ordered Al0.75Ga0.25Te (space group Pm-3m) by HSE06 → theoretical band gap 0.0 eV
SrCaGe (space group F-43m) by LDA → elastic constant C44 15.25 GPa, Poisson's ratio (Hill average) 0.265, longitudinal speed of sound in a polycrystal 4.267 km/s, transverse speed of sound in a polycrystal 2.414 km/s, elastic Debye temperature 251.9 K
Hf2RhCu3 (space group P4mm) by r2SCAN+rVV10 → density of states within about 0.2 eV of the Fermi level 0.462 states/eV per atom
CuGaC4N4 (space group P-43m), -0.75% [111] uniaxial strain by PBEsol (remark: without LO-TO splitting) → highest zone-center phonon frequency 2238 cm-1
Pb3Sn2HgTe6 (space group C2/m) by r2SCAN → volume 33 Å³/atom
TiSi3C4 (space group Amm2), (001)-plane biaxial strain: +1% by PET-OMat-S (machine-learned potential) → volume 11 Å³/atom
Sr2GeO4 (space group P21/m) by MACE-MPA-0 (machine-learned potential) → volume 16 Å³/atom
PbB2ZrS3O3 (space group P1) by HSE06 → volume 18 Å³/atom
CaMgTe2 (space group R-3m) by HSE06 → theoretical band gap 2.3 eV
Sr2CAs2ClBr (space group Cm), -0.5% [010] uniaxial strain by HSE06 → lowest optical phonon at the zone centre (negative if imaginary) 35.05 cm⁻¹
W3V (space group Cmcm), on the lattice of Nb3V by PBEsol → density of states within about 0.2 eV of the Fermi level 0.430 states/eV per atom
CuGaSe2 (space group I-42m) by r2SCAN → static dielectric constant 10; vs experiment: CuGaSe2 (chalcopyrite, I-42d): static permittivity 11 (300 K, directional average (2 perpendicular + parallel)/3, IR reflectivity)
MgGa2Zn2 (space group I4/mmm) by MACE-MPA-0 (machine-learned potential) → volume 18 Å³/atom
GaAlB2N4 (space group Cm), (100)-plane biaxial strain: -1.6% by SevenNet-l3i5 (machine-learned potential) → volume 8 Å³/atom
Cs2RbKCl2F2 (space group P2/m) by WC (remark: doubtful: it includes the strain energy of another functional's geometry) → energy of mixing from Cs2RbKF4 and Cs2RbKCl4 in the P2/m structure 93.39 meV/atom
CsAgCdO2 (space group C2/m) by r2SCAN → volume 21 Å³/atom
alpha-Ta2C (space group P-3m1) by HSE06 → volume 14 Å³/atom; vs experiment: volume 13.77 Å³/atom (293 K, diffraction)
ordered Hf0.5Ti0.5Ni3 (space group P-6m2) by HSE06 → volume 12 Å³/atom
SrAgIn (space group Imm2), (001)-plane biaxial strain: -0.75% by r2SCAN → volume 27 Å³/atom
Ba2AlBiO6 (space group Fm-3m) by HSE06 → theoretical smallest direct gap 1.194 eV
rock salt CaO, +3% [110] uniaxial strain by PET-OMat-S+D3(BJ) (machine-learned potential) → energy relative to the unstrained cell 6.790 meV/atom, uniaxial stress, positive in tension 5.327 GPa
ZrSn2Se6 (space group C2/m) by HISS → theoretical band gap 1.0 eV
W2IrNi (space group Pmmm) by WC → density of states within about 0.2 eV of the Fermi level 0.712 states/eV per atom, mean Fermi velocity 3.688 10⁵ m/s
RaSr2Se3 (space group P-3m1) by PBEsol → volume 32 Å³/atom